Co3Mn in Pm-3m was studied in PET-OMat-S (machine-learned potential), where its isotropic aggregate V_P equals 5.720 km s⁻¹, its v_t (polycrystal) equals 3.937 km s⁻¹ and its Debye temperature derived from elastic moduli equals 585.8 K.
Within CHGNet 0.3.0 (machine-learned potential), rock salt NZr (under an applied pressure of 10 GPa) is found to have an isotropic aggregate V_P of 6.610 km s⁻¹, a v_t (polycrystal) of 2.569 km s⁻¹ and a Debye temperature derived from elastic moduli of 381.4 K. When NZr (B1, Fm-3m) at ambient pressure is measured, the Debye temperature is 515 K (calorimetric, computed per mole of metal atoms only, low-temperature specific heat).
fcc Co was studied in CHGNet 0.3.0 (machine-learned potential), where its isotropic aggregate V_P equals 4.473 km s⁻¹, its v_t (polycrystal) equals 2.244 km s⁻¹ and its Debye temperature derived from elastic moduli equals 339.4 K. In the lab, it shows a Debye temperature of 410 K (cubic). In the lab, Co (P63/mmc) shows a transverse speed of sound of 3.049 km/s (298 K). In the lab, Co (fcc + hcp) shows a longitudinal speed of sound of 5.749 km/s (polycrystal, cast, mixed 33% fcc and 67% hcp).
AlAuEr in F-43m was studied in MACE-MPA-0 (machine-learned potential), where its isotropic aggregate V_P equals 3.210 km s⁻¹, its v_t (polycrystal) equals 1.451 km s⁻¹ and its Debye temperature derived from elastic moduli equals 169.3 K.
ordered Sn0.625Si0.375 in P-43m (fixed Sn5Ge3 cell) was studied in DFT (LDA), where its isotropic aggregate V_P equals 4.434 km s⁻¹, its v_t (polycrystal) equals 2.710 km s⁻¹ and its Debye temperature derived from elastic moduli equals 291.0 K.
Within PET-OMat-S (machine-learned potential), Ag3Pt in Pm-3m is found to have an isotropic aggregate V_P of 3.659 km s⁻¹, a v_t (polycrystal) of 1.684 km s⁻¹ and a Debye temperature derived from elastic moduli of 219.6 K.
Within PET-OMat-S (machine-learned potential), cubic perovskite Cl3CsSn is found to have an isotropic aggregate V_P of 3.222 km s⁻¹, a v_t (polycrystal) of 1.673 km s⁻¹ and a Debye temperature derived from elastic moduli of 169.1 K.
Co2Hf in Fd-3m was studied in DFT-r2SCAN (remark: doubtful), where its isotropic aggregate V_P equals 5.036 km s⁻¹, its v_t (polycrystal) equals 2.746 km s⁻¹ and its Debye temperature derived from elastic moduli equals 381.7 K. Experiment gives it a Debye temperature of 368 K (from elastic constants).
rock salt LaP in Fm-3m was studied in PW91, where its isotropic aggregate V_P equals 5.109 km s⁻¹, its v_t (polycrystal) equals 2.985 km s⁻¹ and its Debye temperature derived from elastic moduli equals 325.0 K.
GeMgSr in F-43m was studied in SevenNet-l3i5 (machine-learned potential), where its isotropic aggregate V_P equals 4.110 km s⁻¹, its v_t (polycrystal) equals 2.048 km s⁻¹ and its Debye temperature derived from elastic moduli equals 221.6 K.
gamma′-GaNi3 was studied in SevenNet-l3i5 (machine-learned potential), where its isotropic aggregate V_P equals 5.578 km s⁻¹, its v_t (polycrystal) equals 2.751 km s⁻¹ and its Debye temperature derived from elastic moduli equals 408.2 K.
Within SevenNet-l3i5 (machine-learned potential), Ir is found to have an isotropic aggregate V_P of 4.859 km s⁻¹, a v_t (polycrystal) of 2.365 km s⁻¹ and a Debye temperature derived from elastic moduli of 324.0 K. Experiment gives it a longitudinal speed of sound of 5380 m/s (fcc, 293 K), a transverse speed of sound of 3050 m/s (fcc) and a Debye temperature of 425 K (fcc, 0 K).
Within PET-MAD-S 1.6 (machine-learned potential), L12 GaPt3 is found to have an isotropic aggregate V_P of 4.088 km s⁻¹, a v_t (polycrystal) of 1.928 km s⁻¹ and a Debye temperature derived from elastic moduli of 262.3 K.
LiPb in P4/mmm was studied in DFT-PBEsol, where its isotropic aggregate V_P equals 2.609 km s⁻¹, its v_t (polycrystal) equals 1.339 km s⁻¹ and its Debye temperature derived from elastic moduli equals 160.2 K.
AlCo4LiSe8 in F-43m was studied in PET-OMat-S (machine-learned potential), where its isotropic aggregate V_P equals 4.351 km s⁻¹, its v_t (polycrystal) equals 2.162 km s⁻¹ and its Debye temperature derived from elastic moduli equals 270.7 K.
Within DFT-PBEsol, Al3As3InSb in Cm is found to have an isotropic aggregate V_P of 4.927 km s⁻¹, a v_t (polycrystal) of 2.735 km s⁻¹ and a Debye temperature derived from elastic moduli of 307.8 K.
Within DFT-PBE, YAl2 in Fd-3m is found to have an isotropic aggregate V_P of 6.407 km s⁻¹, a v_t (polycrystal) of 3.920 km s⁻¹ and a Debye temperature derived from elastic moduli of 471.9 K. Experimentally, YAl2 (Fd-3m) has a Debye temperature of 289 K (MgCu2 type, from Bloch-Grüneisen fit to resistivity, Bloch-Grüneisen resistivity fit).
Within MACE-MPA-0 (machine-learned potential), L12 Ga3Lu is found to have an isotropic aggregate V_P of 3.901 km s⁻¹, a v_t (polycrystal) of 2.269 km s⁻¹ and a Debye temperature derived from elastic moduli of 282.7 K. Experimentally, it has a Debye temperature of 187 K (AuCu3 type, single crystal, Bloch-Grüneisen fit to resistivity).
Within DFT-r2SCAN, MoCo2Al in P4/mmm (remark: doubtful: it relaxed to a cell whose proportions differ from the given one's by over 8%) is found to have an isotropic aggregate V_P of 6.633 km s⁻¹, a v_t (polycrystal) of 3.606 km s⁻¹ and a Debye temperature derived from elastic moduli of 513.7 K.
BaO3Sn in Pm-3m (fixed BaPbO3 cell) was studied in MACE-MPA-0 (machine-learned potential), where its isotropic aggregate V_P equals 4.817 km s⁻¹, its v_t (polycrystal) equals 3.091 km s⁻¹ and its Debye temperature derived from elastic moduli equals 397.2 K. When BaO3Sn (Pm-3m) is measured, the longitudinal speed of sound is 6.37 km/s (at 95% of full density, at room temperature, by ultrasonic pulse-echo, on a polycrystal), the transverse speed of sound is 3.81 km/s (at 95% of the theoretical density, at room temperature, by ultrasonic pulse-echo, on a sintered polycrystal) and the Debye temperature is 497 K (single crystal, calorimetric, flux-grown, undoped).
Within PET-OMAD-S (machine-learned potential), CsCl-type IRb in Pm-3m is found to have an isotropic aggregate V_P of 2.294 km s⁻¹, a v_t (polycrystal) of 1.288 km s⁻¹ and a Debye temperature derived from elastic moduli of 123.5 K. In experiments on IRb (Fm-3m), the longitudinal speed of sound is 2.24 km/s (298 K) and the transverse speed of sound is 1.198 km/s (298 K). In experiments on IRb (rock salt, Fm-3m), the Debye temperature is 100.8 K (from elastic constants).
AsNa3Se4 in I-43m (fixed Na3PSe4 cell) was studied in PET-OMAD-S (machine-learned potential), where its isotropic aggregate V_P equals 3.049 km s⁻¹, its v_t (polycrystal) equals 1.528 km s⁻¹ and its Debye temperature derived from elastic moduli equals 177.8 K.
Fe3Mn in Pm-3m was studied in MACE-MPA-0 (machine-learned potential), where its isotropic aggregate V_P equals 5.240 km s⁻¹, its v_t (polycrystal) equals 3.377 km s⁻¹ and its Debye temperature derived from elastic moduli equals 496.6 K.
L12 Pd3Sn in Pm-3m was studied in DFT-PBE, where its isotropic aggregate V_P equals 4.525 km s⁻¹, its v_t (polycrystal) equals 2.271 km s⁻¹ and its Debye temperature derived from elastic moduli equals 298.0 K.